Hf2NbTi5Si8 in Pmm2, -1.2% biaxial strain in the (010) plane | r²SCAN | volume: 15 Å³/atom
ZrTiO4 in Pc | GGA-PBE | volume: 11 Å³/atom
BiSbS3, two-dimensional (2D) nanosheet | GGA-PBEsol | mean distance to the nearest neighbour: 2.698 Å | height between the outermost atoms: 6.588 Å | lattice constant a: 3.923 Å | lattice constant b: 20.43 Å | mean distance from the S site to its first shell of neighbours: 2.798 Å
KAgO in I4/mmm, +1.5% shear strain between [110] and [001] | GGA-PBEsol | mean electron mass: 0.55 m_e
ordered Ti0.5Zr0.5S2 in P-3m1, on the lattice of HfZrS4 | HSE | calculated smallest direct gap: 1.173 eV
AuAgSe in Pmmm, at 15 GPa | PBEsol+D3(BJ) | density of states within about 0.2 eV of the Fermi level: 0.270 states/eV per atom
stishovite (SiO2) in P42/mnm, -2.4% uniaxial strain along [110] | GGA-PBEsol | lattice constant a: 4.141 Å | lattice constant c: 2.702 Å | density: 4.308 g/cm³ | mean distance to the nearest neighbour: 1.767 Å | shortest distance from Si to its first shell of neighbours: 1.761 Å | longest distance from Si to its first shell of neighbours: 1.806 Å; vs experiment: unstrained SiO2 (stishovite, P42/mnm): a = 4.179, c = 2.665 Å (298 K, X-ray diffraction), density 4.29 g/cm³ (from X-ray cell)
MoReSe3Te in P3m1, at 6 GPa | rev-vdW-DF2 | calculated band gap: 0.0 eV
K2SrH2Br2 in P4/mmm, on the lattice of K2CaH2Br2 | PBE+D3(BJ) | hole mass (harmonic mean over directions): 1.059 m_e
arsenic triiodide in P63, on the lattice of PI3 | LDA | lowest optical phonon at the zone centre (negative if imaginary): 41.15 cm⁻¹
As4P3Br3, two-dimensional (2D) nanosheet, -1.2% uniaxial strain along a shortest lattice vector | GGA-PBE (remark: doubtful) | ionization energy: 5.4 eV
Li2CrO4 in Cmcm | GGA-PBEsol | transverse speed of sound in a polycrystal: 3.041 km/s | elastic Debye temperature: 459.1 K
3C-SiC in F-43m | GFN1-xTB (tight binding) | elastic constant C44: 176.9 GPa | Poisson's ratio (Hill average): 0.226 | Vickers hardness (empirical estimate): 20.74 GPa | longitudinal speed of sound in a polycrystal: 11.46 km/s | transverse speed of sound in a polycrystal: 6.819 km/s | elastic Debye temperature: 1002 K; vs experiment: C44 236 GPa, Poisson's ratio 0.14 (3C (β)), Vickers hardness 2500 kgf/mm² (β, pressureless-sintered dense commercial ceramic), longitudinal speed of sound 11.2 km/s (cubic), Debye temperature 1200 K (3C, quoted as acoustic-phonon Debye temperature, approximate); SiC (phase not stated): transverse speed of sound 7.2 km/s (ceramic, armour-grade tile, density 3.155 g/cm3, ultrasonic)
NiGaZn2 in P4/mmm, +1% biaxial strain in the (001) plane | GGA-PBE | lattice constant a: 2.768 Å | lattice constant c: 7.585 Å | density: 7.405 g/cm³ | mean distance to the nearest neighbour: 2.588 Å | shortest distance from Ni to its first shell of neighbours: 2.527 Å | longest distance from Ni to its first shell of neighbours: 2.768 Å
PbCdSeTe in P3m1 | GGA-PBE (remark: without LO-TO splitting) | top optical phonon: 158 cm-1
SnWO5 in I4mm, at 10 GPa | CHGNet 0.3.0 (machine-learned potential) (remark: doubtful: it relaxed to a cell whose proportions differ from the given one's by over 8%) | volume: 17 Å³/atom